First-principles data

compound & space group & system & theory & remark & electron effective mass [electron masses] & experiment \\
\hline
monoclinic HfZrS$_2$Se$_2$ & Cm & uniaxially strained by +1.5% along [001] & PBE+D3(BJ) & - & 0.49 & - \\
monoclinic CdMnS$_2$ & Cm & uniaxially strained by +2.4% along [100] & DFT (r2SCAN) & - & 0.22 & - \\
cubic Tl$_3$BiCl$_6$ & Fm$\bar{3}$m & - & rSCAN & - & 0.69 & - \\
Al3PAsSb & Imm2 & - & DFT (LDA) & doubtful & 0.33 & - \\
La3YO6 & R-3 & -1% biaxial strain in the (0001) plane & DFT-PBE & - & 0.60 & - \\
rhombohedral Tl$_3$AsSe$_3$ (thallium arsenic selenide) & R3m & biaxial ε$_∥$ = -2%, (10$\bar{1}$0) plane & DFT-PBE & - & 0.24 & - \\
VCoSi & F-43m & -1% biaxial strain in the (001) plane & DFT-PBE & doubtful & 0.32 & - \\
monoclinic ScGaAl$_4$N$_6$ & Cm & - & DFT-PBEsol & - & 0.31 & - \\
mullite-type Bi$_2$Al$_4$O$_9$ & - & biaxial ε$_∥$ = +1%, (001) plane & DFT-PBE & - & 0.58 & - \\
orthorhombic ZrTi$_3$O$_8$ & C222 & biaxial ε$_∥$ = +0.8%, (010) plane & DFT (r2SCAN) & - & 0.70 & - \\
trigonal Ga$_2$ScBN$_4$ & P3m1 & - & r2SCAN+rVV10 & - & 0.57 & - \\
half-Heusler TiFeTe & - & - & DFT-PBEsol & - & 0.66 & - \\
rhombohedral La$_2$PbSnO$_6$ & R$\bar{3}$ & - & DFT-PBEsol & - & 0.96 & - \\
InGaP2 & Pmn21 & +2% uniaxial strain along [100] & DFT-PBEsol & - & 0.07 & InGaP2 (alloy, F-43m): electron mass = 0.092 m_e (film, optically detected cyclotron resonance) \\
orthorhombic Pb$_2$ZrTiO$_6$ (PZT 50/50) & Imm2 & [010], [001] shear strain component = +1.5% & DFT-PBE & - & 0.98 & - \\
tetragonal Li$_4$SrSe$_2$I$_2$ & P4/mmm & uniaxially strained by -1% along [110] & DFT-PBE & - & 0.55 & - \\
monoclinic Ge$_3$Si$_3$N$_8$ & Cc & +2.4% biaxial strain parallel to (001), zero out-of-plane strain & DFT-PBE & - & 0.34 & - \\
orthorhombic Ba$_3$ZrTi$_2$O$_9$ & Pmm2 & at 4 GPa & DFT (r2SCAN) & - & 0.85 & - \\
W$_2$SSe$_3$ & - & two-dimensional (2D) nanosheet, uniaxial strain of +3% in the sheet plane, transverse to the shortest primitive vector & DFT (r2SCAN) & - & 0.31 & - \\
monoclinic Lu$_2$Si$_2$O$_7$ (lutetium pyrosilicate) & C2/m & biaxial ε$_∥$ = -1%, (010) plane & DFT-PBEsol & - & 0.46 & - \\
Bi$_4$SeTe$_5$ & - & two-dimensional (2D) nanosheet & DFT-PBE & - & 0.10 & - \\
TaNb3N4 & Pmm2 & -3% uniaxial strain along [010] & DFT-PBE & doubtful: the gap is so narrow that the bands may be inverted & 0.47 & - \\
tetragonal SnGeO$_4$ & I4$_1$md & - & revPBE+D3 & - & 0.15 & - \\
orthorhombic Sn$_2$SSe & Amm2 & in the Pb$_2$SSe lattice & rVV10 & - & 0.15 & - \\
monoclinic CdSn$_2$O$_3$ & C2/m & +2.4% strain along the [010] axis, no transverse cell relaxation & r2SCAN+D3(BJ)-ATM & - & 0.47 & - \\
monoclinic SnSi$_5$C$_6$ & Cm & biaxial ε$_∥$ = -1%, (001) plane & DFT-PBE & - & 0.30 & - \\
Mg2CdZn2O5 & R3m & +1.5% uniaxial strain along [0001] & DFT-PBEsol & - & 0.19 & - \\
AlB3N4 & Pmm2 & at 4.5 GPa & GFN1-xTB (tight binding) & - & 1.06 & - \\
TaNbO5 & P21/m & +1.6% biaxial strain in the (001) plane & DFT-PBE & - & 0.72 & - \\
tetragonal CO$_2$ (carbon dioxide) & I$\bar{4}$m2 & - & DFT (LDA) & - & 1.15 & - \\
hexagonal La$_2$Cl$_3$Br$_3$ & P$\bar{6}$ & - & DFT-PBEsol & doubtful & 3.48 & - \\
tetragonal YSiGeTaO$_8$ & I$\bar{4}$m2 & - & DFT (r2SCAN) & - & 1.90 & - \\